First-principles data

At the DFT-PBEsol level, Ga5P2As2Sb in #8 (-1.5% biaxial strain in the (001) plane) shows a distance from As to its farthest first-shell neighbor of 2.450 angstrom and a strain perpendicular to the (001) plane of 1.099 %.
According to PET-MAD-S 1.6 (machine-learned potential), B2NP in #160 (+1% biaxial strain in the (0001) plane) (remark: without LO-TO splitting) has a highest phonon wavenumber at q = 0 (without LO–TO splitting) of 1006 cm-1.
At the DFT-PBEsol level, ScInAlN3 in #156 (-0.75% uniaxial strain along [11-20]) (remark: doubtful) shows an electron effective mass m* of 0.59 m_0.
At the DFT-PBE level, ordered Mg0.5Zn0.5Te in #115 shows an average volume per atom of 31.8 Å³ per atom.
At the MACE-MPA-0 (machine-learned potential) level, löllingite-type RuAs2 (+0.8% biaxial strain in the (001) plane) (remark: without LO-TO splitting) shows a highest phonon wavenumber at q = 0 (without LO–TO splitting) of 250 cm-1.
According to HSE03, a sheet of WMoO6 (remark: doubtful) has an ionization potential of 9.15 eV.
According to PET-MAD-S 1.6 (machine-learned potential), PbCdSSe in #156 (remark: without LO-TO splitting) has a highest phonon wavenumber at q = 0 (without LO–TO splitting) of 267 cm-1.
According to Tersoff (force field), α-quartz SiO2 in P3221 (+1.2% biaxial strain in the (0001) plane) has an average volume per atom of 13.9 Å³ per atom. Experiment gives unstrained SiO2 (P3221) a volume of 12.56 Å³/atom (298 K, diffraction).
According to DFT-r2SCAN, ScZrCo4 in #216 has a density of electronic states g(E) within roughly 0.2 eV on either side of the Fermi level of 0.977 states/eV per atom.
According to DFT-r2SCAN, Na2SrGeS4 in #121 has a length of lattice vector a of 7.151 angstrom, a c of 7.508 angstrom, a mass per unit volume of 2.893 g/cm3, an average distance from each atom to its closest neighbor of 2.448 angstrom, a d_min(Ge–first shell) of 2.222 angstrom and a distance from Ge to its farthest first-shell neighbor of 2.222 angstrom. As measured, Na2SrGeS4 (trigonal, R3c) has a density of 2.998 g/cm³ (calculated from lattice parameters).
According to DFT-r2SCAN, a 2D slab of WSeTe (+1.5% biaxial strain in its plane) has a lowest optical-branch frequency at the BZ center (negative for an imaginary mode) of 139.8 cm-1.
According to DFT-r2SCAN, KFeCl4 in #14 (spins ferromagnetic) has a length of lattice vector a of 7.302 angstrom, a length of lattice vector b of 9.882 angstrom, a c of 12.12 angstrom, a mass per unit volume of 2.251 g/cm3, an average distance from each atom to its closest neighbor of 2.369 angstrom and a conventional-cell β of 127.0 degrees.